First-principles data

GGA-PBEsol predicts that LiBiO3 in R-3 has a bulk modulus of 66 GPa.
GGA-PBEsol gives TiS2 in I-42d, No. 122 a bulk modulus of 14 GPa. In the lab, TiS2 (P-3m1) shows a bulk modulus of 45.9 GPa.
DFT-LDA gives B1 InN a bulk modulus of 185 GPa. Experiment gives it a bulk modulus of 170 GPa.
MACE-MPA-0 (machine-learned potential) predicts that CaHfPd7Hg3 in Pm, No. 6 has a bulk modulus of 64 GPa.
MACE-MPA-0 (machine-learned potential) gives C15 ZrZn2 in Fd-3m a bulk modulus of 97 GPa.
GFN1-xTB (tight binding) gives Ge a bulk modulus of 69 GPa. Measurements on Ge (Fd-3m) find a bulk modulus of 75 GPa (diamond, single crystal, adiabatic).
DFT-LDA gives cubic BaSnO3 in Pm-3m a bulk modulus of 168 GPa. In the lab, it shows a bulk modulus of 178 GPa (cubic perovskite, powder, high-pressure x-ray diffraction).
PET-MAD-S 1.6 (machine-learned potential) predicts that ordered Si0.5Sn0.5 in Pm-3m, No. 221 has a bulk modulus of 60 GPa.
PET-OMat-S (machine-learned potential) gives Sc4YB2N7 in Cm a bulk modulus of 117 GPa.
GGA-PBE gives Rb3BrI2 in P-3m1, No. 164 a bulk modulus of 10 GPa.
PET-OMat-S (machine-learned potential) predicts that CuCo6Ni in Pm, No. 6 has a bulk modulus of 181 GPa.
SevenNet-l3i5 (machine-learned potential) gives NaLiY2Te4 in Cm, No. 8 a bulk modulus of 23 GPa.
GGA-PBEsol gives wurtzite HgS (B4-type starting model) a bulk modulus of 60 GPa. Measurements on HgS (P3221) find a bulk modulus of 19.4 GPa (powder, high-pressure X-ray diffraction to 20 GPa).
MACE-MPA-0 (machine-learned potential) predicts that Cd4HgTe5 in Imm2 has a bulk modulus of 34 GPa.
PET-OMAD-S (machine-learned potential) gives Na4HgTl3 in P-4m2, No. 115 a bulk modulus of 22 GPa.
GGA-PBEsol predicts that Al6P5N in P31m, No. 157 has a bulk modulus of 99 GPa.